We ran rVV10 on Hf3TaSe7Te in P3m1 ([0001] axis strained uniaxially by +3%) and found that its atomic volume is 26.2 Å3/atom.
When fluorite-type silica in Fm-3m is calculated with PBE+D3, the atomic volume is 8.1 Å3/atom. When SiO2 (P3121) is measured, the volume is 12.58 Å³/atom (diffraction).
When Zr3N2O3 in Cmc2_1 (+1% (100) biaxial strain) is calculated with MACE-MPA-0 (machine-learned potential), the atomic volume is 14.9 Å3/atom.
We ran HSEsol on ordered Na0.5Li0.5NbO3 in R3 and found that its computed band gap E_g is 4.48 eV.
We ran MACE-MPA-0 (machine-learned potential) on yttrium orthoaluminate (YAlO3) in R-3c (R3c symmetry prior to optimization) and found that its atomic volume is 10.4 Å3/atom. In the lab, YAlO3 (P63/mmc) shows a volume of 12.34 Å³/atom (diffraction).
When Y2Sc3N5 in R-3m (+1% (0001) biaxial strain) is calculated with LDA, the lattice parameter a is 3.282 Å, the cell parameter along the c axis is 39.58 Å, the ρ_calc is 5.163 g/cm^3, the ⟨d_NN⟩ is 2.291 Å, the shortest Y–X distance (X in the first shell) is 2.365 Å and the distance from Y to its farthest first-shell neighbor is 2.366 Å.
When antimony (Sb) in Pm-3m is calculated with PBE, the atomic volume is 30.6 Å3/atom. In the lab, Sb (Pm-3m) shows a volume of 31.55 Å³/atom (diffraction).
When BaPI in Cc (-1.2% (100) biaxial strain) is calculated with SevenNet-l3i5 (machine-learned potential), the atomic volume is 37.1 Å3/atom.
We ran r²SCAN on LaPt5 in P6/mmm (remark: doubtful) and found that its DOS within ~0.2 eV of E_F is 0.588 states/eV per atom.
When PbSi4C3Ge2 in P3m1 is calculated with LDA (remark: doubtful), the DOS within ~0.2 eV of E_F is 0.203 states/eV per atom.
When 2H-SiC in P63mc (-1.5% uniaxial strain along [0001], other dimensions held) is calculated with LDA (remark: without LO-TO splitting), the ω_max(Γ) is 872 1/cm. When unstrained SiC (3-layer polytype, F-43m) is measured, the highest zone-centre phonon is 795 cm⁻¹ (Raman).
When ordered Ge0.375Si0.625 in Pmm2 is calculated with GFN1-xTB (tight binding), the atomic volume is 22.8 Å3/atom.
When GdYSi4 in I-4m2 (+1.12% [001]/[100] shear strain) is calculated with MACE-MPA-0 (machine-learned potential), the E_strained − E_unstrained is 0.306 meV atom⁻¹ and the τ is 0.466 GPa.
We ran SevenNet-0 (machine-learned potential) on ordered SrZr0.5Ti0.5S3 in P-3m1 and found that its ΔH_f is -1.60 eV atom⁻¹.
When HfZrTi2Si4 in Pmmm is calculated with r²SCAN, the DOS within ~0.2 eV of E_F is 0.510 states/eV per atom.
We ran GFN1-xTB (tight binding) on InGa2P3 in R3 and found that its atomic volume is 23.4 Å3/atom.
When ordered Sn0.5Si0.5O2 in Cmmm (+1.5% [010]/[100] shear strain) is calculated with PBE, the directionally averaged hole effective mass (harmonic mean) is 1.491 mₑ.
When magnesium ditelluride (MgTe2) in R-3m is calculated with revPBE+D3(BJ) (remark: doubtful), the DOS within ~0.2 eV of E_F is 0.176 states/eV per atom.
We ran LDA on VSn2S6 in P-3m1 (P = 2 GPa) (remark: doubtful: the average over energy may be far from the value at the Fermi level itself, and can even change the other way) and found that its DOS within ~0.2 eV of E_F is 0.289 states/eV per atom.
When Cd6S4TeSe in R3 is calculated with PBEsol, the directionally averaged hole effective mass (harmonic mean) is 0.247 mₑ.
When ordered Sc0.5Al0.5N in P4/mmm (P = 9 GPa) is calculated with GW (G0W0 from PBE), the computed minimum direct band gap is 1.658 eV.
We ran PET-OMat-S (machine-learned potential) on CaF2-type cobalt disilicide (remark: without LO-TO splitting) and found that its ω_max(Γ) is 342 1/cm.
We ran PBEsol on CdSiMoO6 in P312 (remark: without LO-TO splitting) and found that its ω_max(Γ) is 782 1/cm.
We ran PET-OMAD-S (machine-learned potential) on Y2Ru3Ni in R-3m (+2% (11-20) biaxial strain) and found that its atomic volume is 16.8 Å3/atom.
We ran PBE on Lu2VCrO6 in P4/mmm and found that its ρ_calc is 8.309 g/cm^3, its ⟨d_NN⟩ is 2.043 Å, its lattice parameter a is 3.780 Å, its cell parameter along the c axis is 7.678 Å and its Lu-site bond length averaged over the 12 nearest neighbours is 2.687 Å.
We ran r²SCAN on Sc2AlN3 in C2/m and found that its electron effective mass is 0.28 mₑ.
We ran SCAN on ordered Ga0.5Al1.5O3 in R32 (R32 ordering, 50% unlike pairs) (remark: doubtful: it includes the strain energy of another functional's geometry) and found that its ΔE relative to the R3 configuration is 7.715 meV atom⁻¹.
When ZrPtS4 in C2/m (-1.6% uniaxial strain along [001]) is calculated with PET-OMAD-S+D3(BJ) (machine-learned potential) (remark: without LO-TO splitting), the ω_max(Γ) is 355 1/cm.
When MgCu2Te2 in P-4m2 is calculated with PET-OMAD-S (machine-learned potential) (remark: without LO-TO splitting), the ω_max(Γ) is 254 1/cm.
When Zr5C2N3 in C2/m ([100] axis strained uniaxially by -0.75%) is calculated with r²SCAN, the DOS within ~0.2 eV of E_F is 0.264 states/eV per atom, the E_strained − E_unstrained is 1.003 meV atom⁻¹ and the axial stress under uniaxial loading (tensile positive) is -3.331 GPa.
When NiMgZn2 in P4/mmm is calculated with PBE, the ΔH_f is -0.15 eV atom⁻¹.
When B2 ScRu is calculated with rSCAN, the atomic volume is 16.3 Å3/atom. As measured, ScRu (Pm-3m) has a volume of 16.43 Å³/atom (diffraction).